Simulation summary

formula  symmetry  system  measured  method  remark  result
YCuAsP  P4/nmm  Hf substituting for Y, 1 in 8  -  r²SCAN  -  cell length a 3.801 Å; unit-cell edge length c 9.672 Å; average distance from the dopant site to its 12 nearest neighbors 2.956 Å; ΔV_atom/V_atom -1.679 %
MoW₂Nb₂  C2/m  -  -  PET-MAD-S 1.6 (machine-learned potential)  -  incompressibility 171 GPa
ordered Sn₀.₅Ge₀.₅SSe  -  Ga at the Ge position (Ga(Ge)) in a sheet, doped with 25% gallium  -  MS2  doubtful  E_vac − EF 6.36 eV
Ge₅Si  P3m1  -  -  DFT-LDA  doubtful: it includes the strain energy of another functional's geometry  E_f 0.02 eV per atom
ordered ScAl₀.₅Ga₀.₅O₃  Cm  -  -  GGA-PBEsol  -  average bond length from Sc to its 6 closest atoms 2.113 Å
W2GeSi3  Cmmm  -  -  GGA-PBEsol  -  cell length a 6.458 Å; b 15.81 Å; unit-cell edge length c 3.229 Å
SiGe  Cm  neutral Ge vacancy (site 1 of 5), 30-atom cell, Ge-rich  -  GGA-PBEsol  -  defect formation enthalpy ΔHf 2.84 eV
NaCl-type ScAs  -  neutral Sc vacancy defect (Vac(Sc)), 32 atoms per supercell  -  r²SCAN  -  DOS within ~0.4 eV of EF 0.221 states/eV per atom
C40 VSi2  P6222  (0001) surface, 8.5 Å film  -  RPBE  -  magnetic moment per atom 0.25 Bohr magnetons per atom
Rh₆MgAs₄  P6̄m2  Pt at the Rh position (Pt(Rh)) (4-fold site), 1-in-18 replacement  -  PET-OMat-S (machine-learned potential)  -  substitutional energy 0.36 eV
ordered ZnS₀.₆Te₀.₄  C2  neutral Zn vacancy defect (Vac(Zn)) (site 3 of 3), 40 atoms per supercell  -  HSEsol  -  calculated maximum gap around the Fermi energy 1.483 eV; calculated E_LUMO − E_HOMO 1.483 eV
LiNbO3-type GaFeO3  R3c  -  GaFeO3 (orthorhombic Pc2_1n, Pna21): saturation moment per atom = 0.09 μB (ceramic, 5 K, vibrating sample magnetometry)  r2SCAN+rVV10  not the ground state  magnetic moment per atom 1.00 Bohr magnetons per atom
(112̄0)-oriented CuPt-ordered In₀.₅Al₀.₅P surface  -  6.1 Å slab  -  WC  doubtful: it includes the strain energy of another functional's geometry  specific surface energy 0.85 J/m^2
Al₂CoRh  P4/mmm  neutral Rh vacancy defect (Vac(Rh)), 32 atoms per supercell  -  GGA-PBE  -  DOS within ~0.4 eV of EF 0.394 states/eV per atom; spin polarisation near the Fermi level 14.94 %; net spin magnetisation per cell 2.403 μB; highest spin moment of any atom 0.412 μB
(100)-oriented BiCuOTe surface  P4/nmm  4.0 Å slab  -  GGA-PBEsol  doubtful  DOS within ~0.2 eV of EF 0.128 states/eV per atom
(100)-oriented PtCoGeSi surface  Pmn2₁  5.2 Å slab  -  r²SCAN  -  nearest-neighbor distance averaged over all atoms 2.296 Å; geometric slab thickness excluding atomic radii 3.495 Å; smallest interatomic separation 2.220 Å